Calculated properties

Calculations on ZrFeP (Pnma) with r2SCAN yield a compression modulus of 158 GPa. With a learned potential, on slabs that it relaxed and DFT didn't, we obtain for Ba2Nb5O9 (P4/mmm) a Wulff-averaged surface energy from slabs optimized by a machine learning interatomic potential without DFT relaxation of 1.61 J/m², an area fraction of the dominant facet family in the Wulff shape (MLIP-relaxed slabs, no DFT relaxation) of 30 %, a flatness of the Wulff polyhedron based on surface slabs relaxed only with a machine-learned force field of 1.187, an elongation of the Wulff construction from slabs optimized with a machine learning interatomic potential but not with DFT of 1 and a Wulff particle sphericity Ψ (surface slabs relaxed by a machine-learning force field, not DFT) of 0.90. Calculations on HfZr4N4 (I4/m) with r2SCAN yield an average volume per atom of 13.3 Å3/atom. With r2SCAN, we obtain for a (01-18)-oriented surface of Fe4RhGa2 (R-3m) a γ_surf of 1.91 J/m². Calculations on Bi4Sb2Se9 (P-3m1) with r2SCAN+rVV10 yield an average volume per atom of 28.4 Å3/atom. With r2SCAN, we obtain for Hf3V2Ga6 (Pmmn) an average volume per atom of 16.7 Å3/atom. With r2SCAN, we obtain for CdZn2Se3 (Cc) an average volume per atom of 24.6 Å3/atom. Calculations on the C_{i} defect in BeGeSb2 (I-42d) with r2SCAN+rVV10, against HSE06's band edges yield a donor energy level below the bottom of the conduction band of 0.40 eV, an acceptor transition level relative to the valence band maximum of 0.11 eV and a distance of the deepest charge transition level from the closer band edge of 0.11 eV. With r2SCAN+rVV10, we obtain for PtTe (R-3m) an average volume per atom of 22.9 Å3/atom. In experiments on PtTe (R-3m), the volume is 22.65 Å³/atom (diffraction). With r2SCAN, against HSE06's band edges, we obtain for the F_{i} defect in Sr5Ga6O14 (P2_1/c) a donor energy level below the bottom of the conduction band of 3.16 eV, an acceptor transition level relative to the valence band maximum of 1.60 eV and a distance of the deepest charge transition level from the closer band edge of 1.60 eV. With r2SCAN, we obtain for Ho3IrGe3 (C2/m) a ΔE_f of -1.00 eV atom⁻¹. Calculations on the (101) surface of ZrS3 (P21/m) with r2SCAN+D4 yield an ionization energy of 6.00 eV. With G0W0 with spin-orbit coupling, we obtain for Sr3Be2O5 (P2_1/c) a theoretical energy gap of 6.54 eV. Calculations on LiMgZr (P-3m1) with r2SCAN yield an average volume per atom of 22.7 Å3/atom. Calculations on chalcopyrite CuBSe2 with PBEsol yield a magnetic moment per atom of 0.00 μB per atom. With r2SCAN+U, we obtain for the Vac_{O}^0 defect in β-Na2NpO4 a change in net magnetic moment per vacancy of 0.00 Bohr magnetons. With r2SCAN, we obtain for a (10-12)-oriented surface of Ce3P2Te (P-3m1) (remark: on (10−12), N next to Ce, H to Ce and P) an activation barrier E_a for NH3(ads) dissociation calculated with the r2SCAN functional of 1.13 eV, a NH3 dissociation barrier starting from the gas-phase molecule at the r2SCAN level of 0.24 eV, a final-state energy for NH3 dissociation onto adjacent sites (r2SCAN) of -0.02 eV and a r2SCAN transition-state energy for NH3 dissociation of 0.239 eV. With r2SCANh, we obtain for NaAg7Hf4(PO4)8 (P1) a magnetic moment per atom of 0.00 μB per atom. Calculations on Mn2HfS6 (P-3m1) with r2SCAN+rVV10 yield an average volume per atom of 19.6 Å3/atom. Calculations on Ag2IF·H2O (P21) with r2SCAN+D4 yield an average volume per atom of 15.9 Å3/atom. With HSE06+D3, we obtain for HfSe2IBr (C2) a theoretical E_g^dir of 1.98 eV, a theoretical band gap including spin-orbit coupling of 1.80 eV, a mass density of 6.39 g/cm³ and a formation energy with respect to competing phases of 28 meV atom⁻¹. Calculations on Zn2SnGeN4 (Pc) with r2SCAN yield a shear modulus of elasticity of 84 GPa and a Young's modulus of 216 GPa. Calculations on zinc-blende MgS with r2SCAN+rVV10 yield a shear modulus of elasticity of 21 GPa and a Young's modulus of 56 GPa. With r2SCAN, we obtain for a (130)-oriented surface of WMo2NiB3 (Cmcm) (no spin) a workfunction of 4.90 eV. Calculations on AgVP2Te6 (P1) with r2SCAN+rVV10 yield a mass density of 5.58 g/cm³, a formation energy with respect to competing phases of 99 meV atom⁻¹ and an energy of cohesion of 3.12 eV atom⁻¹. Calculations on YO(NO3) (Pcca) with r2SCAN+D4 yield a mass density of 4.02 g/cm³ and a formation energy with respect to competing phases of -18 meV atom⁻¹. Calculations on Ac2HgS4 (C2/m) with r2SCAN yield a mass density of 5.87 g/cm³, a formation energy with respect to competing phases of 0 meV atom⁻¹ and an energy of cohesion of 4.64 eV atom⁻¹. With the study of a defect (r2SCAN+rVV10, against HSE06's band edges), we obtain for the Na_{Mg} defect in MgHgTe2 (R3m) a defect formation energy for a midgap Fermi level, minimized over the allowed atomic chemical potentials of 0.64 eV and a defect formation energy E_f (most stable site, E_F at mid-gap, growth conditions favoring the defect) of 0.64 eV. With r2SCAN+U, we obtain for Cu3MgFe2O8 (C2/m) a mass density of 5.28 g/cm³, a formation energy with respect to competing phases of 55 meV atom⁻¹ and a density of states at the Fermi level of 0.06 per eV per atom. With RPBE, we obtain for a (001)-oriented surface of SrSc2Pt3 (P4/mmm) a RPBE adsorption energy of H of -0.19 eV. Calculations on Mg2Ga2Te2S3 (P-3m1) with r2SCAN+rVV10 yield a ΔE_f of -1.03 eV atom⁻¹. With r2SCAN, we obtain for Ag2MgSiS4 (I-42m) a vertical energy gap from the conduction band edge to the next band up of 1.38 eV, a minimum splitting between the top two valence bands near the VBM of 0.00 eV, an effective hole mass m_h* along the direction of smallest mass of 0.97 m_0, a maximum eigenvalue of the hole effective-mass tensor of 29.58 m_0, an energy separation between the VBM and the opposite-spin valence band edge of 0.00 eV and an energy separation between the highest and second-highest valence bands at the VBM k-point of 0.52 eV.